First-principles data

PbSn4Te5 (I4/mmm) was studied in PW91 (remark: doubtful: so small a gap may close between the k-points), where its theoretical band gap equals 0.02 eV.

Within WC, WZ aluminum arsenide is found to have a theoretical band gap of 1.76 eV. When AlAs (F-43m) is measured, the band gap is 2.16 eV.

Within PW91, tetragonal ordered Sc₀.₇₅In₀.₂₅N (P4/mmm) is found to have a theoretical band gap of 0.35 eV.

Within PBE, LaLuY2O6 (P3m1) (-1.5% biaxial strain in the (0001) plane) is found to have a theoretical band gap of 3.89 eV.

Within PBE+D3(BJ), α-gallium oxide (R3̄c) (uniaxially strained by -1.2% along [112̄0]) is found to have a theoretical band gap of 2.81 eV. When unstrained Ga2O3 (α, corundum, R-3c) is measured, the band gap is 5.1 eV.

Within r2SCAN+rVV10, trigonal SnZnO₂ (P3m1) (in the CdZnO₂ lattice) is found to have a theoretical band gap of 0.00 eV.

Within PBEsol+D3(BJ), NaLiSiH6 (F-43m) is found to have a theoretical band gap of 1.46 eV.

moschelite (HgI) (I4/mmm) was studied in GLLB-SC, where its theoretical band gap equals 2.34 eV. Experimentally, HgI (I4/mmm) has a band gap of 2.37 eV (at 300 K, by optical absorption, on a single crystal).

FeNiCl4 (Cmmm) was studied in PBE, where its theoretical band gap equals 0.00 eV.

lonsdaleite (C) (P63/mmc) (at 2 GPa) was studied in LDA, where its theoretical band gap equals 3.18 eV. Experimentally, C (diamond) at ambient pressure has a band gap of 5.5 eV (indirect, CVD diamond, EELS).

orthorhombic ordered Hf₀.₅Zr₀.₅O₂ (Cmmm) (uniaxially strained by +1% along [001]) was studied in GW (G₀W₀@PBEsol), where its theoretical band gap equals 5.25 eV.

orthorhombic MgHgZnTe₃ (Imm2) (uniaxially strained by +2% along [010]) was studied in LDA, where its theoretical band gap equals 0.64 eV.